Simulation summary

With SevenNet-0 (machine-learned potential), we obtain for Cl$_3$I$_3$Rb$_2$W (R3m) an enthalpy of formation of -1.20 eV/atom.
With DFT-LDA, we obtain for GaP an atomic volume of 19.7 Å³ per atom. As measured, GaP (F-43m) has a volume of 20.24 Å³/atom (diffraction).
With r2SCAN meta-GGA, we obtain for MgIr2Al (Fm-3m) a minimum optical phonon frequency ω$_{min}$ at the Γ point (imaginary modes negative) of 156.5 1/cm.
Calculations on Al3P2As (Pmn21) with DFT (PBEsol) (remark: doubtful: it includes the strain energy of another functional's geometry) yield an enthalpy of formation of -0.52 eV/atom.
With DFT-LDA, we obtain for CdHgS2 (P3m1) (remark: without LO-TO splitting) a highest phonon wavenumber at q = 0 (without LO–TO splitting) of 303 1/cm.
With DFT (PBE), we obtain for Li2TaVO6 (R3) (+2% uniaxial strain along [0001]) (remark: doubtful) an electron effective mass of 2.70 m₀.
With DFT (PBEsol), we obtain for C$_4$NbSi$_2$Ti (P3m1) (-2.4% biaxial strain in (0001), no Poisson relaxation) a mean density of states in a window of roughly ±0.2 eV centred on E$_F$ of 0.309 states/eV per atom and an average in-plane stress (σ$_{xx}$ + σ$_{yy}$)/2 (tensile > 0) of -12.56 GPa.
With r2SCAN meta-GGA, we obtain for AsB$_4$P$_2$Sb (Pmm2) (+1% uniaxial strain parallel to [001]) a longest P–X distance (X = first-shell neighbor) of 2.025 angstrom and a mean strain normal to the load axis of -0.182 %.